Simulation summary

| Formula | Space group | Case | Functional | Remark | Result | lab value |
|---|---|---|---|---|---|---|
| TbAgTe2 | P-421m | (100) surface, 3.5 Å film | HISS | not the ground state | ionization potential (IP) 5.6 eV | - |
| YRhAu2 | P4/mmm | neutral Rh-on-Au antisite, 32-atom cell, from the pure elements | r²SCAN | - | formation enthalpy -0.2 eV | - |
| ScGe$_2$TaO$_8$ | I-4m2 | neutral Ge vacancy defect (site 1 of 2), supercell of 24 atoms | r2SCAN+rVV10 | - | total magnetization of the cell 4 μ_B | - |
| TeSeO4 | C2221 | - | PBEsol | - | ΔH$_f$ -0.9 eV per atom | - |
| Fe4CoPd2Ni | P4/mmm | neutral Fe-on-Ni antisite, 32-atom cell | r²SCAN | - | near-Fermi-level density of states (DOS, window half-width ≈ 0.4 eV) 0.743 states/eV per atom; degree of spin polarisation around E$_F$ -66.69 %; total magnetization of the cell 62.9 μ_B; maximum spin magnetic moment on a single atom 3.133 μ_B | - |
| TaIr$_2$Cu(100) | I4/mmm | slab thickness = 7.9 Å | r²SCAN | - | WF 4.8 eV | - |
| LiCdInTeSe$_2$ | P1 | - | PBEsol | - | volume per atom 28 Å^3/atom | - |
| ZrGeO$_4$ | I4$_1$/a | - | DD-r2SCANH | - | theoretical largest energy gap near the Fermi level 6.674 eV; theoretical E$_{LUMO}$ − E$_{HOMO}$ 6.674 eV | - |
| Rh2S3 | Pbcn | - | r²SCAN | - | a 8.513 Å; unit-cell parameter b 6.005 Å; unit-cell parameter c 6.164 Å | a = 8.462, b = 5.985, c = 6.138 Å (diffraction, on the paper's own axes) |
| Y$_2$IrSi(010) | Amm2 | slab thickness = 6.2 Å | r²SCAN | - | specific surface energy 1.4 J m⁻² | - |
| ZrSnTe$_4$ | Imma | neutral Te vacancy defect (next to 2 Sn and 1 Zr), pure-element reservoirs, 24-atom supercell | SevenNet-0 (machine-learned potential) | - | formation enthalpy 0.6 eV | - |
| MnFe$_5$Sn$_2$ | Amm2 | - | PBEsol | - | volume per atom 13 Å^3/atom | - |
| Y$_3$NiIn$_3$Sn$_2$(10-10) | P-62m | slab thickness = 6.5 Å | mBEEF | - | near-Fermi-level density of states (DOS, window half-width ≈ 0.2 eV) 0.521 states/eV per atom | - |
| RhSbS$_3$ | P2$_1$/m | free-standing 2D crystal, 1L | LDA | - | theoretical direct gap E$_g$,dir 0.538 eV | - |
| WMoSeTe$_3$ | - | neutral W vacancy defect in a sheet, supercell of 36 atoms | rMS-RPBEl | - | theoretical largest energy gap near the Fermi level 0.296 eV; theoretical E$_{LUMO}$ − E$_{HOMO}$ 0.000 eV | - |
| YAgSn | - | film with its surfaces parallel to the (10-10) planes, roughly 8 Å in thickness, outermost Ag sites occupied by Zn | vdW-DF-C09 | - | WF 4.3 eV | - |
| Ti$_2$Pt$_3$(010) | Cmcm | slab thickness = 4.7 Å | r²SCAN | - | specific surface energy 1.6 J m⁻² | - |
| wurtzite-derived BeSiN$_2$ | - | vanadium substitutional on Si, on 1 of 8 sublattice sites | DSH | - | theoretical largest energy gap near the Fermi level 5.045 eV; theoretical E$_{LUMO}$ − E$_{HOMO}$ 5.045 eV; total magnetization of the cell 1 μ_B; maximum spin magnetic moment on a single atom 0.859 μ_B | - |
| Sc6Ir5Pt | Cmmm | (010) surface, 19.9 Å film | HSE06 | - | near-Fermi-level density of states (DOS, window half-width ≈ 0.2 eV) 0.439 states/eV per atom | - |
| Sc5GeS5 | C2/m | (010) surface, 7.8 Å film | HSE06 | - | near-Fermi-level density of states (DOS, window half-width ≈ 0.2 eV) 0.273 states/eV per atom | - |
| Mg$_2$ZrFeRh$_4$ | P4/mmm | - | r²SCAN | - | a 4.382 Å; unit-cell parameter c 6.236 Å | - |
| CrCo$_4$(001) | I4/m | slab thickness = 6.9 Å | PBEsol+DMFT | - | max. long-lived d moment (PM state) 3.305 μ_B; max. instantaneous d moment 3.651 μ_B | - |
| GeSi$_7$ | R-3m | biaxial ε$_∥$ = +0.8% in (0001) ∥ {111}_cubic | HSE12s | - | near-Fermi-level density of states (DOS, window half-width ≈ 0.4 eV) 0.400 states/eV per atom | - |
| BaNiGa$_2$ | R-3m | - | PBEsol | - | ΔH$_f$ -0.4 eV per atom | - |